- orthorhombic Ca2AgN (space group Cmcm): PBEsol elastic shear modulus 33 GPa, modulus of elasticity 83 GPa
- rhombohedral KAu3SnSi2Te6 (space group R3): r²SCAN+rVV10 elastic shear modulus 6 GPa, modulus of elasticity 16 GPa
- LiCu2Mn5Te8 (space group P-4m2): r2SCAN elastic shear modulus 7 GPa, modulus of elasticity 21 GPa
- tetragonal Ti8CN4 (space group P-4m2): r2SCAN elastic shear modulus 111 GPa, modulus of elasticity 285 GPa
- Ti2TaO2N3 (space group Cmcm): r2SCAN elastic shear modulus 100 GPa, modulus of elasticity 260 GPa
- AcIn3 (space group Pm-3m): PBEsol elastic shear modulus 27 GPa, modulus of elasticity 69 GPa
- orthorhombic FeCoB2 (space group Pmn2_1): r2SCAN elastic shear modulus 145 GPa, modulus of elasticity 368 GPa
- NbO(PO4) (space group Pna21): r2SCAN elastic shear modulus 53 GPa, modulus of elasticity 131 GPa
- cubic ordered PbSe0.75S0.25 (space group Pm-3m): r²SCAN+rVV10 elastic shear modulus 31 GPa, modulus of elasticity 79 GPa
- rhombohedral AlO(OH) (space group R3m): r2SCAN elastic shear modulus 68 GPa, modulus of elasticity 173 GPa; vs experimental value: AlO(OH) (Pmn21): shear modulus = 145.2 GPa (single crystal, Brillouin scattering)
- trigonal ordered Na0.5Li0.5Cl (space group P3m1): r2SCAN elastic shear modulus 8 GPa, modulus of elasticity 21 GPa
- cubic ScTiNi2 (space group Fm-3m): r2SCAN elastic shear modulus 28 GPa, modulus of elasticity 79 GPa
- monoclinic BaRu2O8 (space group C2/m): r2SCAN elastic shear modulus 12 GPa, modulus of elasticity 31 GPa
- HgGa2Te2 (space group P-6m2): r2SCAN elastic shear modulus 11 GPa, modulus of elasticity 27 GPa
- tetragonal Ca3Ta2O8 (space group I4_1/a): r2SCAN elastic shear modulus 62 GPa, modulus of elasticity 161 GPa
- NiGa2O4 (space group Imma): r²SCAN+U elastic shear modulus 66 GPa, modulus of elasticity 177 GPa